Calculated properties

| compound | symmetry | functional | remark | ω_max(Γ) [cm⁻¹] | expt. |
|---|---|---|---|---|---|
| sulphur (S) | I4/mmm, tetragonal | r2SCAN+D3(BJ) | without LO-TO splitting | 750 | S (Fddd): highest zone-centre phonon = 477 cm⁻¹ (the highest of the modes with A_g symmetry, below 20 K, by vibrational spectroscopy) |
| TiSiP | P4/nmm, tetragonal | SevenNet-l3i5 (machine-learned potential) | without LO-TO splitting | 437 | - |